Simulation summary

crystal & space group & system & theory & remark & result & experiment \\
\hline
AsSbSTe2 & - & 2D form & HSE03 & doubtful & CBM depth below vacuum 4.8 eV & - \\
Ni2Al5 & R-3m & - & DFT-PBEsol & - & density of states N(E) averaged over approximately EF ± 0.2 eV 0.393 states/eV per atom & - \\
Al2Cu & I4/mmm & uniaxial [100] strain of +2%, laterally clamped & PET-MAD-S 1.6 (machine-learned potential) & - & strain-induced change in total energy 2.703 meV per atom; uniaxial stress σ (positive in tension) 2.974 GPa & - \\
Fe3CoB4 & Imm2 & - & SCAN & - & total magnetic moment per atom 0.6 μ_B/atom & - \\
Mg3FeB8 & Cmmm & +1.5% biaxial strain parallel to (001), zero out-of-plane strain & PET-OMat-S (machine-learned potential) & - & strain-induced change in total energy 4.905 meV per atom; average in-plane stress (tensile positive) 5.557 GPa & - \\
zinc-blende niobium(III) nitride & - & - & PET-OMat-S (machine-learned potential) & - & volume per atom 14 Å³ per atom & NbN (Fm-3m): volume = 10.57 Å³/atom (diffraction) \\
AgCuSn8 & C222 & - & AM05 & - & E_form 0.0 eV/atom & - \\
Ti3Cu & Pm-3n & - & WC & - & Hill shear modulus 58.03 GPa; E_VRH 152.0 GPa; elastic stiffness constant C11 235.9 GPa; elastic stiffness constant C12 81.74 GPa; elastic stiffness constant C44 47.93 GPa; Poisson's ratio (Voigt–Reuss–Hill average) 0.310 & - \\
ZrTiS2Se2 & - & 2D form, uniaxial ΔL/L0 = +2% along the in-plane direction orthogonal to a shortest lattice vector & PBE+rVV10L & - & calculated band-gap energy 0.0 eV & - \\
In2GaAlSe6 & - & sheet, +6% biaxial strain in its plane & revPBE+D3(BJ) & doubtful & direction-averaged hole mass mh (harmonic mean) 0.640 m0 & - \\
V6CN2 & P312 & at the lattice parameters of Ta6CN2 & DFT-PBEsol & - & average nearest-neighbor distance 2.114 Å; V-site bond length averaged over the 3 nearest neighbours 2.134 Å & - \\
RbO & Immm & - & optB86b-vdW & - & direction-averaged hole mass mh (harmonic mean) 3.017 m0 & - \\
TaNbAsP & Imm2 & - & DFT-r2SCAN & - & volume per atom 17 Å³ per atom & - \\
Ag3Cu3Sn2 & Pmm2 & shear strain of +1.5% between the [010] and [100] directions & DFT-PBE & - & density of states N(E) averaged over approximately EF ± 0.2 eV 0.282 states/eV per atom; strain-induced change in total energy 0.494 meV per atom; shear component of the stress tensor 0.592 GPa & - \\
cubic germanium(II) telluride & - & - & DFT (LDA) & - & isotropic aggregate VP 4.333 km/s; shear sound speed (polycrystalline) 2.697 km/s; Debye temperature from elastic constants 302.7 K & GeTe (R3m): longitudinal speed of sound = 3.3 km/s (polycrystal, resonant ultrasound spectroscopy), Debye temperature = 166 K (calorimetric, from liquid-helium-range heat capacity); GeTe (rhombohedral, R3m): transverse speed of sound = 1.959 km/s (ceramic, 300 K, ultrasonic flaw detector) \\
In2O3 & P-3m1 & - & DFT-PBE & doubtful & mean clamped-ion dielectric constant 5.848; isotropically averaged refractive index n(λ → ∞) 2.418 & In2O3 (Ia-3): electronic permittivity = 4.08 (single crystal), refractive index = 2.043 (single crystal, at 800 nm) \\